- cubic O1 Zn2 Zr3 (space group P4₁32): r2SCAN bulk modulus 134 GPa
- Pb2Te3O8 (space group Cmcm): HSE06 computed min. direct gap 4.09 eV
- monoclinic LaTaO4 (space group P21/c): HSE06, of the electrons alone, at long wavelengths refractive index n 2.092, optical birefringence 0.045
- tetragonal Ru1 Ta4 (space group I4/m): r2SCAN modulus of elasticity in shear 82 GPa, Young's modulus (Y) 221 GPa
- orthorhombic Cu1 Hf1 Si4 Zr1 (space group Cmcm), (061) slab: r2SCAN WF 4.57 eV
- orthorhombic Al5 As3 Se3 (space group Pmm2): HSE06 computed min. direct gap 2.03 eV, computed fundamental gap including spin–orbit effects 2.02 eV
- monoclinic Cu2 Hg1 In2 S5 (space group Cm): HSE06 computed min. direct gap 0.75 eV, computed fundamental gap including spin–orbit effects 0.75 eV
- orthorhombic Al1 Cd1 Cu1 S3 (space group C222₁), (100) slab: r2SCAN surface energy 0.51 J/m2
- Cu8PdB8C31N32 (space group P1): HSE06 computed E_gap 2.74 eV
- monoclinic F32 H16 N16 O48 Th1 Xe15 (space group Cm): r²SCAN+D4 net magnetization 0.00 μ_B/atom
- tetragonal B2 Co2 Hf1 (space group I4/mmm), (112) slab, spin-unpolarized: r2SCAN surface energy 2.90 J/m2
- orthorhombic Cu2 S4 Sn1 Tl2 (space group Ibam): HSE06 computed min. direct gap 1.54 eV, computed fundamental gap including spin–orbit effects 0.86 eV [experimental value: band gap 1.4 eV (powder)]